First-principles data

compound  symmetry  observed  functional  minimum direct band gap (evGW0) [eV]
orthorhombic SiS2  Ibam  -  evGW0 from r²SCAN  5.41
InAlO3  P63/mmc  -  evGW0 from r²SCAN  5.48
BaZrB2O6  R-3c, no. 167  -  evGW0 from r²SCAN  7.66
AsF5  P63/mmc, no. 194  -  evGW0 from r²SCAN  11.42
Tl3S2  Pm, no. 6  -  evGW0 from r²SCAN  1.10
GeS2  Ibam, no. 72  -  evGW0 from r²SCAN  4.06
BaSrYNbO6  F-43m  -  evGW0 from r²SCAN  5.26
Pb2O3  P21/c, no. 14  -  evGW0 from r²SCAN  2.39
AlGa2N3  Cmc21, no. 36  AlGa2N3 (alloy, P63mc): band gap 4.09 eV (film, photoluminescence peak)  evGW0 from r²SCAN  4.60
GaAl3N4  Pm  GaAl3N4 (alloy, P63mc): band gap 5.2 eV (film, doped, 295 K, photoluminescence)  evGW0 from r²SCAN  5.73
Ba2O5Se  C2/m, no. 12  -  evGW0 from r²SCAN  5.00
ZnK2SiTe4  I-42m, no. 121  -  evGW0 from r²SCAN  2.56
α-GaLiO2  -  GaLiO2 (Pna21): band gap 5.2 eV  evGW0 from r²SCAN  7.39
Al2Se3  Cc, no. 9  band gap 3.1 eV (α, monoclinic)  evGW0 from r²SCAN  3.74
Y2O2(O2)  C2/m  -  evGW0 from r²SCAN  7.00
scheelite-type MoBaO4  -  optical gap 4.47 eV (scheelite, powder, ball-milled 30 min at 850 rpm, crystallite size 27 nm, UV-Vis absorption)  evGW0 from r²SCAN  6.96
half-Heusler PtTiGe  -  -  evGW0 from r²SCAN  2.15